Benchmark for KZrVF7 (Pnna)

Volume. Experiment gives 14.17 Å³/atom (diffraction). Calculations give 14.04 Å³/atom with r2SCAN+U.